Calculations on ordered In0.4Ga0.2Al0.4Sb in I-4m2 with HSE06 yield a computed smallest direct gap of 0.975 eV.

With HSE06, we obtain for tetragonal SrHfO3 (biaxially strained by -0.75% in the (110) plane) a computed smallest direct gap of 5.730 eV. In experiments on SrHfO3 (Pnma), the band gap is 6.1 eV (film, spectroscopic ellipsometry).

With HSE06, we obtain for CsCaP in P4/nmm (at 8 GPa) a computed smallest direct gap of 2.281 eV.

Calculations on LaAg4In in F-43m with HSE06 yield a computed smallest direct gap of 0.641 eV, a shear modulus (Hill average) of 35.09 GPa, a Young's modulus (Hill average) of 91.32 GPa, an elastic constant C11 of 111.9 GPa, an elastic constant C12 of 58.91 GPa and an elastic constant C44 of 42.36 GPa.

Calculations on ordered HfS1.5Te0.5 in Pm with HSE06+D3(BJ) yield a computed smallest direct gap of 0.610 eV.

Calculations on ZnAl2Se4 in I-42m with LDA (VWN) yield a computed smallest direct gap of 1.858 eV. In the lab, ZnAl2Se4 (I-4) shows a band gap of 3.52 eV (13 K, optical energy gap).

With r²SCAN, we obtain for Ba2LaBiO6 in R-3 a computed smallest direct gap of 2.811 eV. When Ba2LaBiO6 (monoclinic double perovskite, C2/m) is measured, the optical gap is 1.77 eV (powder, diffuse reflectance).

Calculations on SbS2 in C2/m (+1% (001) biaxial strain, out-of-plane dimension fixed) with HSE06+D3(BJ) yield a computed smallest direct gap of 1.166 eV, an energy relative to the unstrained cell of 1.552 meV/atom and a mean in-plane stress, positive in tension of 1.119 GPa.

Calculations on LaBiScAlO6 in R3 with HSE03 yield a computed smallest direct gap of 3.861 eV and a hole mass (harmonic mean over directions) of 2.022 m_e.

Calculations on NaHgSbS4 in I-4 with HSE06 yield a computed smallest direct gap of 2.705 eV.

With r2SCANh, we obtain for CaAg2Te2 in P-3m1 a computed smallest direct gap of 1.990 eV.

Calculations on AlPSe4 in I-4 with MN12-SX yield a computed smallest direct gap of 2.745 eV.